{"formula": "Hg2CdTe2S", "sg": "Cmc2_1", "xc": "derived from HSE06, and from the study of doping limits (r2SCAN+rVV10, against HSE06's band edges)", "energy difference between the n-type and p-type doping limits [eV]": 1.24}
{"formula": "Cs3In2Bi2", "sg": "Immm", "xc": "r2SCAN+rVV10", "remark": "the magnetic order is undecided", "largest local moment [Bohr magnetons]": 0.03, "magnetic polarization J [T]": 0.01, "magnitude of the spin polarisation of the Fermi-level density of states [%]": 13}
{"formula": "pyrite-type OsS2", "sg": "Pa-3", "case": "(100) surface", "xc": "r2SCAN+rVV10", "γ_surf [J m-2]": 1.80}
{"formula": "AgCu2PSe4 (213)", "sg": "I-42m", "xc": "r2SCAN+rVV10", "remark": "may be polar", "γ_surf [J m-2]": 0.50}
{"formula": "Na2CrF4", "sg": "P21/c", "case": "(10-2) surface", "xc": "DFT (r2SCAN)", "VBM depth below vacuum [eV]": 2.91}
{"formula": "Zn35NbO36", "sg": "Cm", "xc": "DFT (r2SCAN)", "volume [Å^3/atom]": 12.0}
{"formula": "BiInTe", "sg": "Pbam", "xc": "r2SCAN+rVV10", "bulk modulus [GPa]": 23}
{"formula": "CaYCu4Si4", "sg": "P4/mmm", "xc": "DFT (r2SCAN)", "surface energy of the most stable facet and termination [J m-2]": 1.24}
{"formula": "BaWTeO5F2", "sg": "P21/c", "xc": "r2SCAN+rVV10", "mass per unit volume [g cm⁻³]": 6.36, "signed distance to the hull of all other phases (positive above) [meV/atom]": -11, "cohesion energy [eV/atom]": 5.48}
{"formula": "PbZnB2O5", "sg": "C2", "xc": "r2SCAN+rVV10", "volume [Å^3/atom]": 12.0}
{"formula": "PrMg2Ni8Pd", "sg": "R-3m", "xc": "DFT (r2SCAN)", "E_f [eV/atom]": -0.22}
{"formula": "Pd3As", "sg": "I-4", "xc": "DFT (r2SCAN)", "elongation of the equilibrium crystal habit": 1.21, "flatness of the equilibrium crystal shape": 1, "fraction of the Wulff shape covered by the predominant {hkl} family [%]": 43, "mean surface energy of the equilibrium morphology [J m-2]": 1.13, "E_f of a 5 nm nanoparticle [eV/atom]": -0.231, "particle sphericity from the Wulff construction": 0.94}
{"formula": "Zn2GeSe4", "sg": "I-42m", "xc": "r2SCAN+rVV10", "elongation of the equilibrium crystal habit": 1.21, "flatness of the equilibrium crystal shape": 1, "fraction of the Wulff shape covered by the predominant {hkl} family [%]": 89, "mean surface energy of the equilibrium morphology [J m-2]": 0.47, "E_f of a 5 nm nanoparticle [eV/atom]": -0.498, "particle sphericity from the Wulff construction": 0.88}
{"formula": "half-Heusler TiPtSn", "sg": "F-43m", "xc": "the study of doping limits (r2SCAN+rVV10, against HSE06's band edges)", "n-type doping limit below the conduction band minimum [eV]": -0.15, "p-type Fermi-level pinning energy above the valence-band maximum [eV]": -0.31, "minimum of the electron and hole doping limits [eV]": -0.31}
{"formula": "HfTiAl", "sg": "P6_3/mmc", "xc": "DFT (r2SCAN)", "E_f [eV/atom]": -0.34}
{"formula": "Sm2(CN2)3", "sg": "R-3c", "case": "no spin", "xc": "r2SCAN+rVV10", "remark": "4f levels left out", "calculated min. direct gap [eV]": 4.28}
{"formula": "Cu2SiTe2Se", "sg": "Cmc2_1", "xc": "r2SCANh", "calculated min. direct gap [eV]": 1.23, "mass per unit volume [g cm⁻³]": 5.62, "signed distance to the hull of all other phases (positive above) [meV/atom]": 47}
{"formula": "Cu2HgSiSe3S", "sg": "Cm", "case": "(11-1) surface", "xc": "DFT (r2SCAN)", "γ_surf [J m-2]": 0.40}
{"formula": "K3Hg8In3", "sg": "Immm", "case": "(013) surface", "xc": "r2SCAN+rVV10", "γ_surf [J m-2]": 0.49}
{"formula": "Cr2TeO6", "sg": "P42/mnm", "xc": "hybrid DFT (HSE06)", "volume [Å^3/atom]": 10.3, "lab value": "volume = 10.35 Å³/atom (diffraction)"}
{"formula": "MnNi2 (116)", "sg": "I4_1/amd", "xc": "DFT (r2SCAN)", "remark": "on (116), C next to Ni, O to Mn and Ni", "r2SCAN E_act for CO2_ads dissociation [eV]": 0.63, "final-state energy for CO2 dissociation onto adjacent sites (r2SCAN) [eV]": -1.72}
{"formula": "LaRu4B4", "sg": "P42/n", "case": "(130) surface", "xc": "DFT (r2SCAN)", "remark": "on (130), with the saddle 0.94 eV below the gas", "r2SCAN activation energy for H2O dissociation from the gas phase [eV]": 0.00}
{"formula": "Ni4Cu3", "sg": "R-3m", "xc": "DFT (r2SCAN)", "mean E_vac for a set of vacancies [eV]": 1.36}
{"formula": "NbS", "sg": "P-6m2", "xc": "DFT (r2SCAN)", "bulk modulus [GPa]": 189}
{"formula": "WNCl3", "sg": "P-1", "xc": "r2SCAN+D4", "calculated band gap Eg [eV]": 2.11}
{"formula": "Cu2HgO4", "sg": "I41/a", "xc": "DFT (r2SCAN)", "volume [Å^3/atom]": 11.1}
{"formula": "Ag8Ga7RhO16 (01-18)", "sg": "R-3m", "xc": "DFT (r2SCAN)", "remark": "may be polar", "γ_surf [J m-2]": 1.37}
{"formula": "Y2Si2O7", "sg": "P2_1/m", "xc": "hybrid DFT (HSE06)", "calculated band gap Eg [eV]": 7.09}
{"formula": "HfZrO4", "sg": "P-4m2", "xc": "hybrid DFT (HSE06)", "calculated band gap Eg [eV]": 5.96}
{"formula": "ordered chalcopyrite ZnSnP2", "xc": "hybrid DFT (HSE06)", "calculated min. direct gap [eV]": 1.69, "bandgap calculated with spin–orbit coupling (SOC) [eV]": 1.66, "mass per unit volume [g cm⁻³]": 4.48, "signed distance to the hull of all other phases (positive above) [meV/atom]": -18, "lab value": "band gap = 1.45 eV (chalcopyrite, 300 K, direct, undoped), band gap = 1.45 eV (298 K), density = 4.52 g/cm³ (chalcopyrite, 298 K, X-ray)"}
{"formula": "CuNiSe2 (10-1)", "sg": "P-1", "case": "no spin", "xc": "RPBE", "work function φ [eV]": 5.17}
{"formula": "Gd3Ta12SbO36", "sg": "Cm", "case": "(010) surface", "xc": "DFT (r2SCAN)", "γ_surf [J m-2]": 1.08}